First-principles data

MACE-MPA-0 (machine-learned potential) predicts that NaZn2Ge2 (space group I4/mmm) (remark: without LO-TO splitting) has a top optical phonon of 226 cm⁻¹. SevenNet-0 (machine-learned potential) gives Ti2ScBiO6 (space group R3) (remark: doubtful: it relaxed to a cell whose proportions differ from the given one's by over 8%; without LO-TO splitting) a top optical phonon of 464 cm⁻¹. LDA predicts that MgLu2O4 (space group I4/mmm) (at 6 GPa) (remark: without LO-TO splitting) has a top optical phonon of 1012 cm⁻¹. PET-MAD-S 1.6 (machine-learned potential) gives BaAlSiH (space group P3m1) (-0.8% equibiaxial strain in (0001)) (remark: without LO-TO splitting) a top optical phonon of 1290 cm⁻¹. Stillinger-Weber (force field) gives HgCd3S2Te2 (space group P3m1) (remark: without LO-TO splitting) a top optical phonon of 349 cm⁻¹. r2SCAN predicts that hcp iridium ((0001) plane strained biaxially by +2%, remaining dimensions unchanged) (remark: without LO-TO splitting) has a top optical phonon of 184 cm⁻¹. SevenNet-0 (machine-learned potential) gives Au5CuSn6 (space group P-3m1) (remark: without LO-TO splitting) a top optical phonon of 157 cm⁻¹. SevenNet-l3i5 (machine-learned potential) gives Pb6HgZnTe8 (space group P2/m) (remark: without LO-TO splitting) a top optical phonon of 238 cm⁻¹. r2SCAN predicts that B2 cobalt aluminide (space group Pm-3m) (remark: without LO-TO splitting) has a top optical phonon of 350 cm⁻¹. PBEsol predicts that Cd4SSeTe2 (space group Pm) (+3% equibiaxial strain in (001)) (remark: without LO-TO splitting) has a top optical phonon of 246 cm⁻¹. PBEsol gives YSc2N3 (space group P-3m1) (under uniaxial strain of +2% in the [0001] direction, other dimensions fixed) (remark: doubtful: the k-mesh, or the interpolation on it, may be too coarse; without LO-TO splitting) a top optical phonon of 596 cm⁻¹. PET-OMat-S (machine-learned potential) gives RuNiSi2 (space group P4/mmm) (at 1.5 GPa) (remark: without LO-TO splitting) a top optical phonon of 439 cm⁻¹. SevenNet-l3i5 (machine-learned potential) gives CuFe5Se6 (space group P-3m1) (remark: without LO-TO splitting) a top optical phonon of 255 cm⁻¹. PBEsol predicts that NaZnAs (space group P4/nmm) (+0.75% biaxial strain in the (001) plane) (remark: without LO-TO splitting) has a top optical phonon of 228 cm⁻¹. PBE predicts that CaZnGeSe3 (space group P-6) (remark: without LO-TO splitting) has a top optical phonon of 176 cm⁻¹. As measured, unstrained Li2O (antifluorite, Fm-3m) has a highest zone-centre phonon of 520 cm⁻¹ (powder, Raman spectroscopy). rigid-ion Morse (force field) predicts that lithium oxide (Li2O) (space group Fm-3m) (+1.2% equibiaxial strain in (001)) (remark: without LO-TO splitting) has a top optical phonon of 547 cm⁻¹. SevenNet-l3i5 (machine-learned potential) gives ZrCrN2 (space group P4/mmm) (remark: without LO-TO splitting) a top optical phonon of 461 cm⁻¹. PET-OMat-S (machine-learned potential) gives a nanosheet of gallium(II) sulfide (GaS) (remark: without LO-TO splitting) a top optical phonon of 344 cm⁻¹. PET-OMat-S+D3(BJ) (machine-learned potential) predicts that WSTe (space group R3m) (remark: without LO-TO splitting) has a top optical phonon of 398 cm⁻¹. LDA predicts that AgBiF4 (space group R-3m) (in the unit cell of NaBiF4) (remark: without LO-TO splitting) has a top optical phonon of 432 cm⁻¹. PBEsol predicts that ordered Sn0.5Ge0.5O2 (space group Cmmm) (remark: without LO-TO splitting) has a top optical phonon of 774 cm⁻¹. PET-OMat-S (machine-learned potential) predicts that RuMn3S8 (space group R-3) (remark: without LO-TO splitting) has a top optical phonon of 402 cm⁻¹. PBEsol gives CdSnO3 (space group R32) (-3% biaxial strain in the (0001) plane) (remark: without LO-TO splitting) a top optical phonon of 643 cm⁻¹. MACE-MPA-0 (machine-learned potential) predicts that Ga3AlAs4 (space group I-42m) (+2% uniaxial strain along [100]) (remark: without LO-TO splitting) has a top optical phonon of 326 cm⁻¹. PBEsol gives Ta2O5 (space group Pbam) (remark: without LO-TO splitting) a top optical phonon of 1012 cm⁻¹. PET-OMAD-S (machine-learned potential) predicts that ordered MgS0.5Te0.5 (space group P3m1) (-1.2% equibiaxial strain in (11-20)) (remark: without LO-TO splitting) has a top optical phonon of 343 cm⁻¹. PBEsol predicts that aluminum niobate (AlNbO4) (space group P-1) (remark: without LO-TO splitting) has a top optical phonon of 960 cm⁻¹. As measured, GeO2 (P3121) at ambient pressure has a highest zone-centre phonon of 960 cm⁻¹ (Raman). rigid-ion Morse (force field) gives alpha-quartz germanium dioxide (external pressure of 1.5 GPa) (remark: without LO-TO splitting) a top optical phonon of 1033 cm⁻¹. PET-OMAD-S (machine-learned potential) gives K4AgInH8 (space group Cmmm) (remark: without LO-TO splitting) a top optical phonon of 1582 cm⁻¹. PET-OMAD-S+D3(BJ) (machine-learned potential) gives Al3PAsSb (space group P3m1) (uniaxial strain ε = +1% along [11-20]) (remark: without LO-TO splitting) a top optical phonon of 430 cm⁻¹. PET-OMat-S (machine-learned potential) gives Co2ZrWO8 (space group Amm2) (remark: not the ground state; without LO-TO splitting) a top optical phonon of 891 cm⁻¹. PBEsol predicts that MgB2ZrO6 (space group R-3) (remark: without LO-TO splitting) has a top optical phonon of 1217 cm⁻¹.